Calculated properties

* ordered LiTa0.5Nb0.5O3 (No. 146), uniaxial [0001] strain of +1.2%: GGA-PBEsol a 5.117 Å, cell length c 13.96 Å, density 6.041 g cm⁻³, mean distance to the closest neighbouring atom 1.930 Å, shortest Ta nearest-neighbour distance 1.906 Å, distance from tantalum to the furthest atom in its first coordination sphere 2.088 Å
* tetragonal SrZrO3, uniaxial [110] strain of -2%: GGA-PBE a 5.761 Å, cell length c 8.435 Å, density 5.384 g cm⁻³, mean distance to the closest neighbouring atom 2.197 Å, shortest O nearest-neighbour distance 2.077 Å, distance from oxygen to the furthest atom in its first coordination sphere 2.115 Å; vs measured: unstrained SrZrO3 (tetragonal perovskite, I4/mcm): density 5.3 g/cm³ (1173 K, theoretical density); unstrained SrZrO3 (tetragonal, I4/mcm): a = 5.85, c = 8.295 Å (high-temperature form, above 900 C)
* FeB-type TiSi: GGA-PBE a 6.535 Å, cell length b 3.648 Å, cell length c 5.007 Å, density 4.226 g cm⁻³, mean distance to the closest neighbouring atom 2.487 Å; vs measured: a = 6.55, b = 3.64, c = 4.99 Å (published cell of synthetic TiSi, on the paper's own axes), density 4.21 g/cm³ (X-ray)
* Sc7InN8 (P2/m), -2.4% uniaxial strain along [001]: GGA-PBE a 5.591 Å, cell length b 3.229 Å, cell length c 10.38 Å, density 4.865 g cm⁻³, mean distance to the closest neighbouring atom 2.238 Å, shortest N nearest-neighbour distance 2.212 Å
* Cu6InBi (No. 25), +3.6% equibiaxial strain in (001): GGA-PBE a 4.417 Å, cell length b 5.881 Å, cell length c 4.892 Å, density 9.213 g cm⁻³, mean distance to the closest neighbouring atom 2.625 Å, shortest In nearest-neighbour distance 2.758 Å
* ordered Ba0.5Sr0.5ZrO3 (No. 25): GGA-PBEsol (remark: doubtful: the cell's symmetry or starting geometry may have kept it from a lower structure) a 4.150 Å, cell length b 8.294 Å, cell length c 4.163 Å, density 5.833 g cm⁻³, mean distance to the closest neighbouring atom 2.211 Å
* ZrPtSe4 (No. 164), -0.8% equibiaxial strain in (0001): PBE+D3(BJ) a 3.699 Å, cell length c 11.14 Å, density 7.570 g cm⁻³, mean distance to the closest neighbouring atom 2.596 Å, shortest Pt nearest-neighbour distance 2.509 Å, distance from platinum to the furthest atom in its first coordination sphere 2.509 Å
* NbP (No. 109): GGA-PBEsol a 3.319 Å, cell length c 11.28 Å, density 6.620 g cm⁻³, mean distance to the closest neighbouring atom 2.518 Å, shortest Nb nearest-neighbour distance 2.518 Å, distance from niobium to the furthest atom in its first coordination sphere 2.523 Å; vs measured: a = 3.34, c = 11.408 Å (β), density 6.504 g/cm³ (X-ray)
* 4H-ZnS (P63mc): GGA-PBEsol a 3.788 Å, cell length c 12.40 Å, density 4.199 g cm⁻³, mean distance to the closest neighbouring atom 2.321 Å; vs measured: a = 3.82, c = 12.48 Å (4H); ZnS (β, hexagonal 6mm, P63mc): density 4.1 g/cm³ (single crystal)
* ordered PbSi1.5Ge0.5C2 (No. 156), +0.75% equibiaxial strain in (0001): rev-vdW-DF2 a 3.221 Å, cell length c 17.09 Å, density 6.701 g cm⁻³, mean distance to the closest neighbouring atom 2.080 Å, shortest Si nearest-neighbour distance 1.854 Å, distance from silicon to the furthest atom in its first coordination sphere 1.955 Å
* ordered HfSe1.4Te0.6 (No. 156): PBE+D3(BJ) a 3.758 Å, cell length c 31.27 Å, density 7.939 g cm⁻³, mean distance to the closest neighbouring atom 2.708 Å, shortest Hf nearest-neighbour distance 2.651 Å, distance from hafnium to the furthest atom in its first coordination sphere 2.877 Å
* VGeSi (No. 22): GGA-PBE a 4.685 Å, cell length b 8.279 Å, cell length c 8.546 Å, density 6.079 g cm⁻³, mean distance to the closest neighbouring atom 2.523 Å, shortest Ge nearest-neighbour distance 2.514 Å
* TaNbAl6 (C2/m), +2.4% biaxial strain in the (001) plane: GGA-PBEsol a 9.578 Å, cell length b 11.75 Å, cell length c 7.593 Å, density 5.593 g cm⁻³, mean distance to the closest neighbouring atom 2.723 Å, shortest Al nearest-neighbour distance 2.719 Å
* ScInB2O6 (No. 148), uniaxial [1-100] strain of +1.2%: GGA-PBEsol a 4.852 Å, cell length c 15.24 Å, density 4.484 g cm⁻³, mean distance to the closest neighbouring atom 1.536 Å, shortest In nearest-neighbour distance 2.176 Å, distance from indium to the furthest atom in its first coordination sphere 2.190 Å
* BaZrO3 (No. 140), uniaxial [001] strain of -1%: GGA-PBEsol a 5.926 Å, cell length c 8.297 Å, density 6.305 g cm⁻³, mean distance to the closest neighbouring atom 2.243 Å, mean transverse strain ε_trans 0.254 %; vs measured: unstrained BaZrO3 (Pm-3m): density 6.26 g/cm³ (pycnometry)
* Sr2MgWO6 (Fm-3m): GGA-PBEsol a 7.901 Å, density 6.456 g cm⁻³, mean distance to the closest neighbouring atom 2.105 Å
* SnMoS4 (Imma), at 1 GPa: GGA-PBEsol a 6.521 Å, cell length b 7.437 Å, cell length c 10.50 Å, density 4.474 g cm⁻³, mean distance to the closest neighbouring atom 2.424 Å, shortest Mo nearest-neighbour distance 2.374 Å
* Th3Ge2 (No. 127), -1.5% equibiaxial strain in (001): r²SCAN a 7.878 Å, cell length c 4.223 Å, density 10.66 g cm⁻³, mean distance to the closest neighbouring atom 2.928 Å, shortest Th nearest-neighbour distance 3.084 Å, distance from thorium to the furthest atom in its first coordination sphere 3.585 Å; vs measured: unstrained Th3Ge2 (P4/mbm): a = 7.96, c = 4.167 Å (x-ray diffraction); unstrained Th3Ge2 (Th3Si2 type, P4/mbm): density 10.54 g/cm³ (X-ray)
* ordered In0.25Ga0.25Al0.5N (No. 187), pressure: 6 GPa: r²SCAN a 3.429 Å, cell length c 8.807 Å, density 5.453 g cm⁻³, mean distance to the closest neighbouring atom 1.980 Å, shortest In nearest-neighbour distance 1.980 Å, distance from indium to the furthest atom in its first coordination sphere 1.980 Å
* ordered Hf0.25Zr0.75Se2 (No. 1): GGA-PBEsol a 6.276 Å, cell length b 6.549 Å, cell length c 6.667 Å, density 6.636 g cm⁻³, mean distance to the closest neighbouring atom 2.650 Å
* c-BP: GGA-PBEsol a 4.521 Å, density 3.004 g cm⁻³, mean distance to the closest neighbouring atom 1.957 Å; vs measured: a = 4.538 Å, density 2.97 g/cm³ (cubic)
* HfMoN2 (No. 58), uniaxial [010] strain of -0.5%: GGA-PBEsol a 5.033 Å, cell length b 5.707 Å, cell length c 2.973 Å, density 11.76 g cm⁻³, mean distance to the closest neighbouring atom 2.214 Å, shortest N nearest-neighbour distance 2.213 Å
* VW2N3 (No. 155): DFT-LDA a 4.860 Å, cell length c 16.58 Å, density 13.53 g cm⁻³, mean distance to the closest neighbouring atom 2.107 Å, shortest V nearest-neighbour distance 2.097 Å, distance from vanadium to the furthest atom in its first coordination sphere 2.110 Å
* InGaO3 (No. 161), -3% equibiaxial strain in (0001): GGA-PBEsol a 5.109 Å, cell length c 14.20 Å, density 7.216 g cm⁻³, mean distance to the closest neighbouring atom 1.954 Å, shortest O nearest-neighbour distance 1.921 Å, distance from oxygen to the furthest atom in its first coordination sphere 2.230 Å